First-principles data

compound, space group, case, functional, calculated minimum direct band gap [eV], measured
Ge2N2O, Cmc21, "+1.6% biaxial strain in the (001) plane, other dimensions held", GLLB-SC, 4.513, -
ordered Mo0.25W0.75S2, Imm2, -, PBE+D3(BJ), 1.518, "Mo0.25W0.75S2 (alloy, P63/mmc): optical gap 1.9 eV (1 layer, reflectance contrast at room temperature)"
Pb2SnTiO6 (lead tin titanium oxide), R3m, +1.6% axial strain in the [0001] direction, hybrid DFT (HSE06), 4.112, -
Hf2ZrTiO8, P-42m, -, DFT (PBEsol), 3.504, -
In2GaAlS6 (indium gallium aluminum sulfide), P-6m2, under 0.5 GPa, HSE06@PBE, 1.084, -
TiSnO4 (titanium tin oxide), Pnc2, -2.4% axial strain in the [010] direction, GW (G0W0@PBEsol), 4.242, -
ordered WS1.75Se0.25, Pm, -, PBE0@PBE, 2.569, -
BiSb3Se4Te2, -, "sheet, +0.8% biaxial strain in its plane", HSE06@PBE, 1.519, -
Cd6SeS2Te3, P31m, -, hybrid DFT (HSE06), 0.945, -
Li3Te4TaO12, P1, biaxially strained by -0.75% in the (001) plane, GLLB-SC, 4.985, -
NaHS, P21/m, "[001], [010] shear strain component = +1.8%", hybrid DFT (HSE06), 4.454, -
YAl3N4 (yttrium aluminum nitride), P3m1, at the lattice parameters of InAl3N4, hybrid DFT (HSE06), 3.740, -